First-principles data

ordered In₀.₅Al₀.₅P₀.₅Sb₀.₅ (P4̄m2, No. 115), at the lattice parameters of InAlAsSb by TPSS (remark: doubtful: the gap is so narrow that the bands may be crossed or inverted) => calculated direct band gap 0.123 eV
zinc arsenide (Zn₃As₂) (Pn3̄m, No. 224) by PET-OMat-S (machine-learned potential) => mean atomic volume 21 A^3/atom [measured: volume 19.61 Å³/atom (diffraction)]